Simulation summary

| Formula | Space group | Case | Method | Result | measured |
|---|---|---|---|---|---|
| BiLuLaO2 | Imma | - | r2SCAN+rVV10 | magnetic moment 0.0 Bohr magnetons per atom | - |
| BiCl | C2/m | - | r2SCAN+D4 | highest pure quadrupole resonance frequency of bismuth-209 285.8 MHz | - |
| NbGaK2O5 | P63/mmc | - | DFT (r2SCAN) | E_form -2.4 eV/atom | - |
| InNb2C MAX phase | P63/mmc | - | DFT (r2SCAN) | density 8.21 g/cc; energy above the lowest-energy combination of other phases -48 meV atom⁻¹; E_coh 6.24 eV/atom; D(EF) 0.42 per eV per atom | density 8.29 g/cm³ (X-ray diffraction) |
| Cs2MgSiO4 | I-4 | - | DD-r2SCANH with spin-orbit coupling | DD-r2SCANH minimum direct gap minus fundamental gap 0.00 eV | - |
| PdNa2H6 | Fm-3m | - | DFT (r2SCAN) | electron effective mass for density of states calculations 0.92 mₑ; electron effective mass in the lightest direction 0.44 mₑ; heaviest principal electron mass 0.44 mₑ; energy separation to the next conduction band at the CBM 3.84 eV; hole DOS mass 8.70 mₑ; mh* along the lightest direction 1.12 mₑ | - |
| Cs2MoSe4 | Pnma | - | r2SCAN+rVV10 | mean refractive index change per unit pressure 100.25 10⁻³ per GPa; maximum stress-optic constant C 75.85 per TPa; maximum acousto-optic figure of merit M2 for longitudinal waves 417.4 10⁻¹⁵ s³/kg; largest Brillouin scattering figure of merit n⁷p²/ρv 2062.3 10⁻⁹ m² s/kg | - |
| Sn2KRbO3 | R-3m | - | hybrid DFT (HSE06) | magnetic moment 0.0 Bohr magnetons per atom | - |
| ZrSeS2 | Pm | - | hybrid DFT (HSE06) | calculated direct band gap 1.53 eV | - |
| NbTaK2O6 | Cm | - | DFT (r2SCAN) | E_form -2.9 eV/atom | - |
| CsRhCd4As2 | P4/mmm | - | DFT (r2SCAN) | volume 26 Å^3/atom | - |
| Na2PoTe | Cmcm | - | r2SCAN+rVV10 | lowest zone-centre optical mode frequency -30 1/cm; maximum zone-center phonon frequency with LO-TO splitting 219 1/cm | - |
| stibnite Sb2S3 | Pnma | - | r2SCAN, of the electrons alone, at long wavelengths | refractive index anisotropy (Δn) 0.908; refr. index 3.346 | size of the birefringence 0.75 (stibnite, single crystal, at 589 nm, difference of two measured principal indices), refractive index 3.308 (at 1550 nm, crystalline state, ellipsometry) |
| ScHfN2 | P4/mmm | - | r2SCAN, from the optical spectrum | intraband plasma frequency 6.88 eV | - |
| Pb2Ra3Se2 | R-3m | - | r2SCAN+rVV10 | density 7.53 g/cc; energy above the lowest-energy combination of other phases 11 meV atom⁻¹; E_coh 3.89 eV/atom; D(EF) 0.03 per eV per atom | - |
| Ca3Ge3Te2S4 | P-3m1 | - | DFT (r2SCAN) | calculated Kane energy EP of the lowest direct interband transition 5.38 eV | - |
| LaNa3OBr4 | P4/nmm | - | DFT (r2SCAN) | density 4.00 g/cc; energy above the lowest-energy combination of other phases 10 meV atom⁻¹; E_coh 4.00 eV/atom | - |
| fluorite-type LuH2 | - | - | DFT (r2SCAN) | plasma energy ħω_p (r2SCAN) 5.27 eV; r2SCAN resistivity of a square wire of width 8 nm at 300 K 23.6 μΩ·cm; electrical resistivity due to phonon scattering at 77 K, calculated with Ziman's formula and the r2SCAN functional 2.33 μΩ·cm; temperature coefficient of the phonon-limited resistivity at 300 K in r2SCAN 0.40 % per K; r2SCAN Drude scattering time τ at 300 K 12.9 fs; resistivity anisotropy ρ_max/ρ_min (r2SCAN) 1 | - |
| InK3P2 | Ibam | temperature: 300 | r2SCAN+rVV10 | relative weight of four-phonon processes in the scattering of heat-conducting phonons at 300 K (r2SCAN Boltzmann transport) 15 %; Λ at κ_cum/κL = 0.5 (r2SCAN phonon BTE, 300 K) 13.9 nm | - |
| AgNaI2 | Pmn21 | - | hybrid DFT (HSE06) | calculated band gap Eg 3.3 eV | - |
| InTi3 | Pm-3n | - | linear response in r2SCAN | electron-phonon coupling constant λ (r2SCAN) 0.60 | - |
| SrP | P-62m | - | r2SCAN+rVV10 | density 3.50 g/cc; energy above the lowest-energy combination of other phases -19 meV atom⁻¹; E_coh 4.00 eV/atom | - |
| CrLi2Cl6 | P-31m | - | r2SCAN+rVV10 | magnetic moment 0.2 Bohr magnetons per atom | - |
| In2S3 | Fddd | - | r2SCAN+rVV10 | magnetic moment 0.0 Bohr magnetons per atom | - |
| Hg2Cd | I4/mmm | - | DFT (r2SCAN) | density 11.89 g/cc; energy above the lowest-energy combination of other phases 10 meV atom⁻¹; D(EF) 0.28 per eV per atom | - |
| KN3 | Pa-3 | - | r2SCAN+rVV10 | volume 19 Å^3/atom | KN3 (I4/mcm): volume 16.62 Å³/atom (diffraction) |
| orthorhombic CuSrO2 | - | - | rev-vdW-DF2 | volume 14 Å^3/atom | - |
| BiCO3F | Fdd2 | - | hybrid DFT (HSE06) | magnetic moment 0.0 Bohr magnetons per atom | - |
| IrTcZr2 | Fm-3m | - | DFT (r2SCAN) | magnetic moment 0.0 Bohr magnetons per atom | - |
| δ′-Ti2N | I41/amd | - | isotropic Eliashberg theory in PBEsol | Tc (isotropic Migdal–Eliashberg) 0.0 K | - |
| YMgPtIn4 | P4/mmm | - | DFT (r2SCAN) | density 7.93 g/cc; E_coh 3.58 eV/atom; D(EF) 0.31 per eV per atom | - |
| AuSbTe3 | R3m | - | optB86b-vdW | volume 28 Å^3/atom | - |